trigonal selenium [P3$_{1}$21], uniaxially strained by +2% along [0001] / rVV10 / volume 26.7 Å³ per atom [experimental value: unstrained Se (P3121): volume 26.10 Å³/atom (diffraction)]
Al$_{6}$PAs$_{5}$ [P-4m2], pressure: 1 GPa / GFN1-xTB (tight binding) / volume 21.3 Å³ per atom
WNbSSe$_{3}$ [P3m1] / rVV10 / volume 21.4 Å³ per atom
tetragonal SnTiO3 [P4mm] / HSE06 / volume 13.4 Å³ per atom
MgBa$_{2}$O$_{3}$ [P-3m1] / PBEsol+D3(BJ) / volume 16.4 Å³ per atom
Ti$_{3}$TaGe$_{2}$ [I4mm] / LDA / volume 15.5 Å³ per atom
Cu$_{3}$GaSc$_{2}$O$_{6}$ [C2/m] / PBEsol (remark: doubtful: it relaxed to a cell whose proportions differ from the given one's by over 8%) / volume 12.1 Å³ per atom
Ru$_{3}$Ti [Pm-3m] / PET-OMAD-S (machine-learned potential) / volume 13.8 Å³ per atom
GaLa$_{2}$Si [Pmc2$_{1}$] / HSE06 / volume 26.9 Å³ per atom
NbMo3Al4 [Pm] / r2SCAN / volume 15.5 Å³ per atom
Zn$_{7}$Se$_{2}$Te$_{5}$ [R3m] / r2SCAN / volume 26.9 Å³ per atom
Si$_{2}$Ge$_{3}$C [Imm2] / MS-B86bl / volume 18.0 Å³ per atom
Hg$_{2}$Cd$_{2}$MgTe$_{5}$ [Imm2] / r2SCAN / volume 35.0 Å³ per atom
RhKSe$_{2}$ [R3m] / r2SCAN / volume 23.0 Å³ per atom
YLaS$_{2}$ [R3m] / r2SCAN / volume 23.7 Å³ per atom
Sn$_{7}$Si$_{3}$ [R3m] / LDA / volume 28.6 Å³ per atom
AgBSe$_{2}$ [I-42d] / SevenNet-l3i5 (machine-learned potential) / volume 19.5 Å³ per atom
Cd$_{3}$Ca$_{2}$Se$_{4}$Te [Cm], uniaxially strained by +2.25% along [100] / HSE06 / volume 25.8 Å³ per atom
Sn3HfO8 [P-4m2], at 2.5 GPa / HSE12s / volume 13.3 Å³ per atom
Mn2Pd3Cu [P4/mmm] / HSE06 (remark: doubtful: it relaxed to a cell whose proportions differ from the given one's by over 8%) / volume 14.8 Å³ per atom
Bi$_{2}$Au$_{2}$K$_{3}$Cs [Pm] / MACE-MPA-0+D3(BJ) (machine-learned potential) / volume 36.2 Å³ per atom
SnRhBaGe$_{2}$ [I4mm] / r2SCAN / volume 23.0 Å³ per atom
Hg$_{3}$ZnSSe$_{2}$Te [Pmm2] / HSE06 / volume 28.0 Å³ per atom
Cd3Ga3Te2SeI3 [P31m] / rVV10 / volume 33.4 Å³ per atom